In2V2O7 (C2/m) / r2SCAN+U / bulk modulus 133 GPa
hexagonal Sr7Pt3 (P63mc) / r2SCAN / bulk modulus 28 GPa
orthorhombic SrYScTe4 (Pnma) / r2SCAN / bulk modulus 45 GPa
monoclinic Cu2CoB2O6 (P21/c) / r2SCAN+U / bulk modulus 117 GPa
MnFeAl (P63/mmc) / r2SCAN / bulk modulus 136 GPa
ErMnSi (Pnma) / r2SCAN / bulk modulus 89 GPa
tetragonal Ag3InGa2Se6 (I-4) / r2SCAN+rVV10 / bulk modulus 57 GPa
LiZrS2 (R-3m) / r2SCAN+rVV10 / bulk modulus 70 GPa
triclinic Bi3VO7 (P-1) / r2SCAN+rVV10 / bulk modulus 65 GPa
monoclinic Ba8Gd4Cu12O27 (C2/m) / r2SCAN+U / bulk modulus 112 GPa
MgMn5O8 (I-4m2) / r2SCAN+U / bulk modulus 143 GPa
orthorhombic Fe2Ni (Cmcm) / r2SCAN / bulk modulus 185 GPa [lab value: Fe2Ni (alloy, Fm-3m): bulk modulus 101.6 GPa (298 K, adiabatic)]
ScCrC2 (P63/mmc) / r2SCAN / bulk modulus 190 GPa
tetragonal TiTaAl6 (P4/mmm) / r2SCAN / bulk modulus 129 GPa
Na2CeO3 (C2/c) / r2SCAN / bulk modulus 69 GPa
tetragonal ZrTaOs (P4/nmm) / r2SCAN / bulk modulus 195 GPa
monoclinic Sc2GeTe4 (C2/m) / r2SCAN+rVV10 / bulk modulus 40 GPa
orthorhombic K2LiInAs2 (Cmce) / r2SCAN / bulk modulus 27 GPa
orthorhombic MnVO4 (Imma) / r2SCAN+U+rVV10 / bulk modulus 138 GPa
orthorhombic PtSiSb (Pbca) / r2SCAN / bulk modulus 135 GPa
Mg30FeGeO32 (P4/mmm) / r2SCAN+U / bulk modulus 165 GPa
orthorhombic ZnAlAsS (Pmm2) / r2SCAN / bulk modulus 73 GPa
rhombohedral Ta5Mo4Fe (R-3m) / r2SCAN / bulk modulus 227 GPa
LaAg3S3 (R-3) / r2SCAN / bulk modulus 59 GPa